Computed values

* Ba3SnO4(101) surface in Pnma, orthorhombic: DFT-r2SCAN surface energy per unit area 0.5 J m-2
* PbSn(BO3)2 in R-3: an optimally tuned hybrid with spin-orbit coupling calculated Eg 5.7 eV
* Ho3GeSi4 in P-62c, hexagonal, neutral Ge vacancy: DFT-r2SCAN (remark: 4f moments left out) total magnetic moment difference (cell with one vacancy minus perfect cell) 0.00 μB
* ScGa3S6 in R3: DFT-r2SCAN net magnetic moment μ 0.0 μB/atom
* Y3Cu11(011) surface in Immm, orthorhombic: DFT-r2SCAN r2SCAN molecular adsorption energy of H2O -0.90 eV
* TaRu3 in P-6m2, hexagonal, N at an interstitial site: DFT-r2SCAN interstitial nitrogen binding energy 0.94 eV, V(host + one N atom) − V(host) 6.0 Å³, change in total magnetization of the cell upon insertion of one N atom 0.00 μB
* scheelite-type BaMoO4 in I41/a: DFT-HSE06 calculated min. direct gap 5.73 eV, calculated E_gap with SO coupling 5.72 eV, crystallographic density Dx 4.88 g/cm³, energy relative to competing phases -145 meV atom⁻¹; vs measured: band gap = 4.43 eV (Urbach fit of absorption edge), optical gap = 4.47 eV (scheelite, powder, ball-milled 30 min at 850 rpm, crystallite size 27 nm, UV-Vis absorption), density = 4.975 g/cm³ (298 K)
* HgPdP2O7 in C2/c, monoclinic: DFT-r2SCAN net magnetic moment μ 0.0 μB/atom
* beta-NaFeO2-type cadmium germanium nitride(100) surface: DD-RSH-CAM, as a correction to r²SCAN+rVV10 DD-RSH-CAM electron affinity 4.03 eV, DD-RSH-CAM ionization energy (IE) of the lowest-energy facet 6.61 eV
* Sr26LuO27 in Fm-3m, cubic: r²SCAN0 net magnetic moment μ 0.0 μB/atom
* alpha-SnS in Pnma, neutral Sn vacancy, Sn-rich: r²SCAN+rVV10 defect formation enthalpy ΔHf 1.8 eV
* Pr2MnN3 in Immm, orthorhombic, neutral N vacancy: r²SCAN+rVV10 (remark: 4f moments left out) total magnetic moment difference (cell with one vacancy minus perfect cell) 0.00 μB